Computed values

According to OFR2, Pt2Ta in Fd-3m has an E_form of -0.25 eV atom⁻¹.
At the MACE-MPA-0 (machine-learned potential) level, AgPdTa in I4mm shows an E_form of -0.01 eV atom⁻¹.
According to DFT-r2SCAN, yttria in Pbcn has an E_form of -3.88 eV atom⁻¹. In experiments on Y2O3 (cubic, Ia-3), the formation enthalpy is -1905 kJ/mol (thermochemical tables).
According to optB88-vdW, GeSb2Te4 in I-4m2 has an E_form of 0.01 eV atom⁻¹. Measurements on GeSb2Te4 (layered tetradymite-like, R-3m) find a formation enthalpy of -79.14 kJ/mol (298 K, silver-saturated, extrapolated from 455-505 K, EMF of galvanic cells).
According to DFT-r2SCAN, CoNi3Se4 in P-43m has an E_form of -0.29 eV atom⁻¹.
According to rev-vdW-DF2, ordered MoSe1.25Te0.75 in P3m1 has an E_form of -0.50 eV atom⁻¹.
At the DFT-PBEsol level, Cu5V in Cmmm shows an E_form of 0.15 eV atom⁻¹.
According to DFT (LDA), HfOTi3 in Pm-3m has an E_form of -1.29 eV atom⁻¹.
According to PET-OMat-S+D3(BJ) (machine-learned potential), Cd5MgSe4Te2 in P3m1 has an E_form of -0.58 eV atom⁻¹.
According to r²SCAN+rVV10, ordered ZrS0.5Se1.5 in Cm (remark: doubtful: it includes the strain energy of another functional's geometry) has an E_form of -1.29 eV atom⁻¹.
According to DFT-HSE06, Ag2Te3 in Fdd2 (remark: doubtful: it includes the strain energy of another functional's geometry) has an E_form of -0.04 eV atom⁻¹.
At the r²SCAN-L level, Mg5Zn2Se3Te4 in R3m (remark: doubtful: it includes the strain energy of another functional's geometry) shows an E_form of -1.01 eV atom⁻¹.
According to r²SCAN+rVV10, magnesium zirconate in P4mm has an E_form of -3.10 eV atom⁻¹.
At the DFT-PBEsol level, BaO8P2Se in C2/m shows an E_form of -2.08 eV atom⁻¹.
At the PET-MAD-S 1.6 (machine-learned potential) level, ordered Hf0.75Zr0.25Sb0.5As0.5 in P-6m2 shows an E_form of -0.97 eV atom⁻¹.
At the MACE-MPA-0 (machine-learned potential) level, ordered Cs0.5Rb0.5LiTe in P4mm shows an E_form of -1.08 eV atom⁻¹.